Crystal, Space group, Case, Method, Mean atomic volume [Å^3/atom], experimental value
W2Si, No. 140, -, r2SCAN, 14, -
BaPtBiO6, No. 149, uniaxial strain ε = +0.5% along [11-20], PBEsol, 16, -
CrB-type CaSi, No. 63, uniaxial strain ε = -2% along [100], r2SCAN, 23, unstrained CaSi (Cmcm): volume 24.22 Å³/atom (diffraction)
Ru2Ir, No. 187, -, PET-OMat-S (machine-learned potential), 14, -
SiB6, No. 221, -, HSE06, 10, volume 10.06 Å³/atom (diffraction)
KBeP, No. 187, -, PET-MAD-S 1.6+D3(BJ) (machine-learned potential), 20, -
Te, No. 152, at p = 2 GPa, LDA, 30, Te (P3121) at ambient pressure: volume 33.94 Å³/atom (diffraction)
Hf2Ti2CN3, No. 99, -, PBEsol, 11, -
Nb2Ta2GeSi, P4mm, -, HSE06, 17, -
BeCu2SnSeS3, No. 1, -, r2SCAN, 19, -
RbP3, No. 140, -, LDA, 29, -
ZnMoN2, No. 194, under biaxial strain of +0.75% in the (10-10) plane, r2SCAN, 10, -